First-principles data

## YCrO<sub>4</sub> (yttrium chromate(V)) (space group I4<sub>1</sub>22)
r2SCAN+U results
Curie temperature: 42 K
mean field temperature: 60 K
Curie Weiss temperature: 60 K
magnon bandwidth: 59 meV
spin wave stiffness: 89 meV Å²
exchange stiffness: 0.45 pJ/m
experimental value: YCrO4 (I41/amd): Curie temperature 9.2 K (by magnetic susceptibility)

## AgRhHf<sub>4</sub> (space group P4/mmm)
DFT-r2SCAN results
permittivity at 633 nm (ε1): 5.6
permittivity at 633 nm (ε2): 21

## In<sub>8</sub>IrLa<sub>2</sub> (space group P4/mmm)
DFT-r2SCAN results
width of hyperbolic range: 0.00 eV
mean interband ε2 from 800 to 2500 nm: 39

## ZnPt<sub>4</sub>Ca<sub>2</sub>Ge<sub>3</sub> (space group P-4m2)
DFT-r2SCAN results
volume: 18.6 Å³ per atom

## V<sub>2</sub>TiO<sub>6</sub> (space group C2/m)
r2SCAN+U results
field gradient Vzz (Ti): 4.76 ×10²¹ V/m²
field gradient's asymmetry (Ti): 0.26
quadrupole coupling size (Ti): 28.4 MHz
highest NQR line (Ti): 6.05 MHz
field gradient Vzz (V): 6.16 ×10²¹ V/m²
field gradient's asymmetry (V): 0.05

## DyWC2 (space group Pnma)
DFT-r2SCAN results
interband ε2 (3 eV): 14
interband ε2 (5 eV): 9.0

## MoMgF<sub>5</sub> (space group P2<sub>1</sub>/c)
r2SCAN+U results
energy of formation: -3.17 eV per atom

## C<sub>6</sub>H<sub>11</sub>N<sub>2</sub>O<sub>4</sub>P (space group P-1)
r2SCAN+rVV10 results
elastic constant (C45): 0.5 GPa
elastic constant (C46): 2.0 GPa
elastic constant (C56): 1.1 GPa